* TiSn₂S₄Se₂ [P3m1]: HSE03 calculated smallest direct gap 0.882 eV
* Ge₇Si [P3m1], -0.75% uniaxial strain along [11-20]: r2SCAN volume 22.4 Å³ per atom
* BaPbRu₂O₆ [Imm2]: WC magnetic moment 0.35 μB per atom
* Cd₄Mn₂Se₃Te₃ [Pm]: PET-OMat-S+D3(BJ) (machine-learned potential) formation energy -0.36 eV per atom
* PdCuSn₈ [C222], -2.4% uniaxial strain along [100]: PW91 density of states within about 0.2 eV of the Fermi level 0.412 states/eV per atom
* orthorhombic sodium tantalum oxide [Pnma]: PBEsol (remark: doubtful) static dielectric constant 152.5; vs experiment: static permittivity = 113.8 (polycrystal, microwave measurement at 3.52 GHz)
* ScBiSb₂Te₆, freestanding sheet: r2SCAN (remark: doubtful) electron affinity 3.94 eV
* Zr₂VRu₃Si₃ [Amm2], +1.2% biaxial strain in the (001) plane: PBE lattice constant a 3.716 Å, lattice constant b 11.33 Å, lattice constant c 6.612 Å, density 7.404 g/cm³, mean distance to the nearest neighbour 2.536 Å, shortest distance from Ru to its first shell of neighbours 2.422 Å
* ScGaO₃ [R32], R32 order with 12% unlike pairs: MACE-MPA-0 (machine-learned potential) shear modulus (Hill average) 76.18 GPa, Young's modulus (Hill average) 200.3 GPa, highest zone-centre vibration of the computed cell 667.4 cm⁻¹, energy relative to the R3c order 7.225 meV/atom, Poisson's ratio (Hill average) 0.315, longitudinal speed of sound in a polycrystal 7.569 km/s
* InGaAlP₃ [P3m1]: BLYP electron effective mass 0.08 electron masses
* Rb₂CaH₄ [I4/mmm]: r2SCAN lowest optical phonon at the zone centre (negative if imaginary) 59.16 cm⁻¹
* Cu₃Sn [P6₃/mmc], -2% biaxial strain in the (0001) plane: LDA (remark: doubtful) energy relative to the unstrained cell 6.990 meV/atom
* L21 Co₂MnGa, at 12 GPa: TPSS magnetic moment 1.01 μB per atom; vs experiment: Co2MnGa (L21 full Heusler (Cu2MnAl type), Fm-3m) at ambient pressure: saturation moment per atom = 1.012 μB (magnetometry)
* InPS₄ [I4̄], -1.5% biaxial strain in the (100) plane: r2SCAN (remark: without LO-TO splitting) highest zone-center phonon 553 cm⁻¹
* ZnSnS₂ [R3m]: rev-vdW-DF2 formation energy -0.56 eV per atom
* Zr3HfO8 [Pmm2]: LDA volume 10.7 Å³ per atom
* Ba₂BiNbO₆ [P4/mmm]: CHGNet 0.3.0 (machine-learned potential) shear modulus (Hill average) 36.20 GPa, Young's modulus (Hill average) 98.33 GPa, elastic constant C11 227.9 GPa, elastic constant C12 83.64 GPa, elastic constant C13 61.99 GPa, elastic constant C33 180.7 GPa
* ZrHf₄N₅ [I4/m]: MACE-MPA-0 (machine-learned potential) volume 11.8 Å³ per atom
* HfZrN₂ [C2/m], +3% uniaxial strain along [001]: PET-MAD-S 1.6 (machine-learned potential) energy relative to the unstrained cell 13.97 meV/atom, uniaxial stress, positive in tension 12.26 GPa
* cubic barium tin oxide [Pm3̄m], -1% uniaxial strain along [001]: PBE energy relative to the unstrained cell 1.085 meV/atom, uniaxial stress, positive in tension -2.270 GPa
* BiSbSe₃, freestanding sheet: PBE electron affinity 5.06 eV
* AlB₃N₄ [Pmm2], at 3 GPa: GFN1-xTB (tight binding) (remark: doubtful) hole mass (harmonic mean over directions) 1.984 m_e
* indium(I) fluoride [Pm3̄m]: PBEsol volume 17.4 Å³ per atom
* ScTaV₂Re₂ [Imm2], +3.38% shear strain between [001] and [010]: r2SCAN density of states within about 0.2 eV of the Fermi level 0.414 states/eV per atom
* BaAg2S2 [P-3m1]: SevenNet-l3i5 (machine-learned potential) volume 24.7 Å³ per atom; vs experiment: volume = 23.97 Å³/atom (diffraction)
* Ge2CO6 [C2]: PBE+rVV10L hole mass (harmonic mean over directions) 3.572 m_e
* CdZn3Te4 [Pm]: PBE0@PBE calculated smallest direct gap 2.672 eV
* KNaMgF₄ [I4mm], -3.6% biaxial strain in the (001) plane: PBEsol (remark: doubtful) longest distance from K to its first shell of neighbours 2.745 Å
* GeZr₂O₆ [C222]: HSEsol calculated band gap 6.07 eV
* Cd₂ZnCl₆, freestanding sheet, +2.4% biaxial strain in its plane: LDA electron affinity 4.04 eV
* polar orthorhombic zirconium oxide, +1% biaxial strain in the (001) plane, other dimensions held: r2SCAN (remark: doubtful) electron effective mass 1.98 electron masses
* zinc tin nitride [R3m], on the lattice of ZnGeN2: PET-OMAD-S (machine-learned potential) (remark: without LO-TO splitting) highest zone-center phonon 734 cm⁻¹